Computed values

[r2SCAN+U] orthorhombic CrNa2O3 (Cmc21): density = 2.97 g/cm³
[r²SCAN] rhombohedral CsSiCl3 (R3m): density = 2.69 g/cm³, cohesive energy (E_coh) = 3.31 eV atom⁻¹
[PBE] hexagonal tin monophosphide (SnP) (P63/mmc), compare: mixture: DFT-PBE energy gap E_g = 0.25 eV
[r²SCAN] monoclinic Cu8K3Se6 (C2/m): average volume per atom = 20.2 Å3/atom; vs observed: volume 20.26 Å³/atom (150 K, diffraction)
[r2SCAN+rVV10] monoclinic FeNiCs2O4 (Cm): maximum on-site magnetic moment = 3.33 Bohr magnetons, magnetic polarization J = 0.16 T, energy gain of the FM state over the most stable alternative spin configuration = -528 meV per magnetic atom
[PBE] orthorhombic InY2 (Pnma): density = 5.63 g/cm³, decomposition energy (negative if stable) = -7 meV atom⁻¹, cohesive energy (E_coh) = 3.96 eV atom⁻¹, total density of states (TDOS) at E_F = 1.04 per eV per atom
[r²SCAN] hexagonal ordered K0.5Li0.5BeAs (P63/mmc): average volume per atom = 18.9 Å3/atom
[r²SCAN] YCu (Pm-3m): formation energy per atom = -0.22 eV atom⁻¹; vs observed: formation enthalpy -39 kJ/mol
[PBE] MgTiNi2Sb2 (P-4m2): formation energy per atom = -0.55 eV atom⁻¹
[r²SCAN] tetragonal SnCs3F5 (I4cm): formation energy per atom = -2.75 eV atom⁻¹
[PBE] kesterite copper nickel tin sulfide: total magnetic moment per atom = 0.00 μB/atom
[HSE06] cubic rubidium hexafluoronickelate(IV) (Rb2NiF6) (Fm-3m): calculated lowest direct bandgap = 4.69 eV